Calculated properties

PBE gives Li$_2$MgPt [No. 225] a magnetic moment per atom of 0.0 Bohr magnetons per atom.
BEEF-vdW predicts that Co7Al8 [P4/m] has an E$_{form}$ of -0.5 eV atom⁻¹.
r2SCAN predicts that Ni$_{17}$Ag$_6$Ge$_3$ [No. 2] has a ρ$_{calc}$ of 9.53 g/cm³, an energy above the convex hull of competing phases of 108 meV atom⁻¹, a cohesive energy of 4.16 eV atom⁻¹ and a total DOS at the Fermi energy of 0.80 per eV per atom.
r2SCAN predicts that a (001)-oriented surface of HfNF [No. 11] has a surface energy per unit area of 0.6 J/m².
r2SCAN gives a (201)-oriented surface of LaRhSi [No. 198] a vacuum work function of 3.6 eV.
HSE06 gives CsBaBr$_3$ [No. 161] a calculated minimum direct band gap of 5.64 eV.
r2SCAN predicts that NiBe (nickel beryllide) [No. 221] has an E$_{surf}$ for the lowest-energy termination of the most easily formed face of 2.53 J/m² and a work function ϕ of the energetically favoured termination of the easiest-to-form crystal face of 5.21 eV.
PBEsol gives {Ca9Y3}[Al8](Si9Al3)O48:Ce an a$_{host}$ of 11.892 Å.
r2SCAN predicts that HfO2: polar orthorhombic HfO2 with 1 Sr and 2 H added, and 1 Hf and 1 O removed, in charge state +1, structure 6f47f4 has an energy difference ΔE with respect to the starting configuration of -0.08 eV.
PBE predicts that the H$_3$C-Si-Si-OH dimer structure (ε = −1%) has a destabilisation due to strain and steric congestion of 0.11 eV per dimer and an ionisation energy of 3.91 eV.
an optimally tuned hybrid with spin-orbit coupling predicts that antiperovskite Li$_3$OI has a calculated bandgap of 6.1 eV.
r²SCAN+rVV10 gives PbHg(BO3)2 [R-3] a magnetic moment per atom of 0.0 Bohr magnetons per atom.
PBEsol predicts that TaC/AlN (12 ML)/GaN at a strain of +0% with In in channel plane 2 (remark: planes in order from the GaN) has a sheet carrier concentration of 21.7 10¹²/cm², a mean height of the potential barrier of 1.99 eV, a smallest buckling of any nitride plane of 0.56 Å, an electron gas depth of 3.62 Å and a sub-band separation of 0.836 eV.
Measurements on PbF4 (I4/mmm) find a volume of 14.48 Å³/atom (diffraction). optB86b-vdW gives PbF4 [I4/mmm] a cell volume per atom of 15 Å³/atom.
r2SCAN predicts that SmMg2Si2 [P4/mmm] has a cell volume per atom of 21 Å³/atom.
PBE-D3 gives Rh2(bicyclopentanedicarboxylate)(difluoroterephthalate)(tetrazine) a magnitude of the CF$_4$ adsorption energy of 19.1 kJ mol⁻¹, a magnitude of the NF$_3$ adsorption energy of 17.7 kJ mol⁻¹, a mass density (ρ) of 1.01 g/cm³ and a diameter of the largest sphere that can pass through the pores of 4.8 Å.